{"formula": "3C-gallium monophosphide", "case": "As_P center, 1/16 substitution", "experiment": "GaP (F-43m): band gap 2.25 eV (p-type)", "xc": "GGA-PBE", "calculated width of the largest electronic gap close to EF [eV]": 1.483, "calculated HOMO-LUMO energy gap ΔEHL [eV]": 1.483}
{"formula": "In2PAs", "sg": "R3m, #160", "case": "neutral Va_In center (next to 1 As and 3 P), supercell of 28 atoms", "xc": "HSE", "calculated width of the largest electronic gap close to EF [eV]": 0.395, "calculated HOMO-LUMO energy gap ΔEHL [eV]": 0.110, "largest local magnetic moment (spin contribution) [μ_B]": 0.187}
{"formula": "GeSi3", "sg": "Cmcm, #63", "xc": "GGA-PBE", "calculated width of the largest electronic gap close to EF [eV]": 0.487, "calculated HOMO-LUMO energy gap ΔEHL [eV]": 0.487}
{"formula": "alpha-trisilicon tetranitride", "case": "C_N center (site 1 of 4), 1/16 substitution", "experiment": "undoped Si3N4 (P31c): optical gap 5.6 eV (powder, diffuse reflectance edge)", "xc": "HSE06@PBE", "calculated width of the largest electronic gap close to EF [eV]": 3.521, "calculated HOMO-LUMO energy gap ΔEHL [eV]": 2.328, "net spin magnetic moment per cell [μ_B]": 1, "largest local magnetic moment (spin contribution) [μ_B]": 0.228}
{"formula": "anatase-type tin(IV) oxide", "case": "neutral Va_Sn center, supercell of 30 atoms", "experiment": "undoped SnO2 (P42/mnm): band gap 3.62 eV (300 K)", "xc": "GGA-PBE", "calculated width of the largest electronic gap close to EF [eV]": 1.143, "calculated HOMO-LUMO energy gap ΔEHL [eV]": 0.000}
{"formula": "Ge3Si3N8", "sg": "R-3m, #166", "xc": "HSE06@PBE", "calculated width of the largest electronic gap close to EF [eV]": 2.807, "calculated HOMO-LUMO energy gap ΔEHL [eV]": 2.807}
{"formula": "Ag2BiO3", "sg": "Pc, #7", "case": "Pd_Ag center (site 1 of 4), 1/8 substitution", "experiment": "undoped Ag2BiO3 (orthorhombic Pnn2): band gap 1.25 eV (ceramic, spectroscopic ellipsometry)", "xc": "GGA-PBEsol", "calculated width of the largest electronic gap close to EF [eV]": 0.744, "calculated HOMO-LUMO energy gap ΔEHL [eV]": 0.000}
{"formula": "WMoS4", "case": "Ga_W center in a sheet, with 16.7% gallium", "xc": "HSE", "remark": "doubtful", "calculated width of the largest electronic gap close to EF [eV]": 0.854, "net spin magnetic moment per cell [μ_B]": 1}
{"formula": "MgScAlO4", "sg": "R3m, #160", "case": "Cd_Al center, 1/4 substitution", "xc": "HSE", "calculated width of the largest electronic gap close to EF [eV]": 3.961, "calculated HOMO-LUMO energy gap ΔEHL [eV]": 0.406, "net spin magnetic moment per cell [μ_B]": 1, "largest local magnetic moment (spin contribution) [μ_B]": 0.347}
{"formula": "YSc4N5", "sg": "C2/m, #12", "case": "neutral Va_Sc center (site 1 of 2), supercell of 30 atoms", "xc": "HSE03", "remark": "doubtful: the moment doesn't fit the electron count, so bands are partly filled on this k-mesh", "calculated width of the largest electronic gap close to EF [eV]": 0.895, "calculated HOMO-LUMO energy gap ΔEHL [eV]": 0.000, "net spin magnetic moment per cell [μ_B]": 2.25, "largest local magnetic moment (spin contribution) [μ_B]": 0.415}
{"formula": "hafnium titanate", "sg": "P-421m, #113", "case": "neutral Ti_Hf center, supercell of 24 atoms", "experiment": "HfTiO4 (orthorhombic, Pbcn): optical gap 3.42 eV (nanostructure, nanocrystalline sputtered film, allowed indirect transition, optical transmission)", "xc": "HSE", "calculated width of the largest electronic gap close to EF [eV]": 3.821, "calculated HOMO-LUMO energy gap ΔEHL [eV]": 3.821}
{"formula": "Ga8Se7S", "sg": "P3m1", "case": "neutral S-on-Ga antisite (site 8 of 8), 48-atom cell", "xc": "PBE+D3(BJ)", "remark": "doubtful: the moment doesn't fit the electron count, so bands are partly filled on this k-mesh", "calculated width of the largest electronic gap close to EF [eV]": 0.578, "calculated HOMO-LUMO energy gap ΔEHL [eV]": 0.000}
{"formula": "Li4Zn4As3P", "sg": "P-43m, #215", "case": "Si_As center, 1/6 substitution", "xc": "PBE+D3", "calculated width of the largest electronic gap close to EF [eV]": 0.617, "calculated HOMO-LUMO energy gap ΔEHL [eV]": 0.000}
{"formula": "Mo4SSe7", "sg": "Pm, #6", "case": "neutral S_Se center (site 4 of 7), supercell of 24 atoms", "xc": "r²SCAN+D3(BJ)", "calculated width of the largest electronic gap close to EF [eV]": 0.913, "calculated HOMO-LUMO energy gap ΔEHL [eV]": 0.913}
{"formula": "HgZnS2", "sg": "P3m1", "xc": "PBE0@PBE", "calculated width of the largest electronic gap close to EF [eV]": 1.827, "calculated HOMO-LUMO energy gap ΔEHL [eV]": 1.827}
{"formula": "Sn2GeSiO8", "sg": "I-4, #82", "case": "neutral Ge_Sn center (4-fold site), supercell of 24 atoms", "xc": "GGA-PBEsol", "calculated width of the largest electronic gap close to EF [eV]": 1.259, "calculated HOMO-LUMO energy gap ΔEHL [eV]": 1.259}
{"formula": "Al2PAs", "sg": "Cm, #8", "case": "Cd_Al center (next to 1 As and 3 P), -3.6% biaxial strain in the (11-20) plane (cubic {110}), 1 in 18 substituted", "xc": "GGA-PBEsol", "calculated width of the largest electronic gap close to EF [eV]": 0.592, "calculated HOMO-LUMO energy gap ΔEHL [eV]": 0.000}
{"formula": "GeC3O8", "sg": "C2", "case": "Ga substituting for C (site 2 of 2), 1 in 6", "xc": "GGA-PBEsol", "calculated width of the largest electronic gap close to EF [eV]": 4.213, "calculated HOMO-LUMO energy gap ΔEHL [eV]": 0.000}
{"formula": "GaAlAs2", "sg": "P1, #1", "case": "Hg_Ga center (site 1 of 3), 1/6 substitution", "xc": "WC", "calculated width of the largest electronic gap close to EF [eV]": 0.849, "calculated HOMO-LUMO energy gap ΔEHL [eV]": 0.000}
{"formula": "K5Sr2As3", "sg": "Fmmm", "xc": "GGA-PBE", "calculated width of the largest electronic gap close to EF [eV]": 0.203, "calculated HOMO-LUMO energy gap ΔEHL [eV]": 0.203}
{"formula": "M-yttrium orthotantalate", "sg": "C2/c, #15", "experiment": "optical gap 5.0 eV (single crystal, absorption edge from Tauc plots of polarized transmittance)", "xc": "HSE06@PBE", "calculated width of the largest electronic gap close to EF [eV]": 5.921, "calculated HOMO-LUMO energy gap ΔEHL [eV]": 5.921}
{"formula": "zinc-blende gallium monoarsenide", "case": "Fe_Ga center, 1/16 substitution", "experiment": "undoped GaAs (sphalerite, F-43m): band gap 1.43 eV (at Γ)", "xc": "HSE", "calculated width of the largest electronic gap close to EF [eV]": 0.977, "calculated HOMO-LUMO energy gap ΔEHL [eV]": 0.977, "largest local magnetic moment (spin contribution) [μ_B]": 3.663}
{"formula": "InGaAl2Sb4", "sg": "I-42m, #121", "case": "neutral In_Al center, supercell of 32 atoms", "xc": "PBE0", "calculated width of the largest electronic gap close to EF [eV]": 2.034, "calculated HOMO-LUMO energy gap ΔEHL [eV]": 2.034}
{"formula": "InGa6AlN8", "sg": "Cm, #8", "xc": "PBE0@PBE", "calculated width of the largest electronic gap close to EF [eV]": 3.205, "calculated HOMO-LUMO energy gap ΔEHL [eV]": 3.205}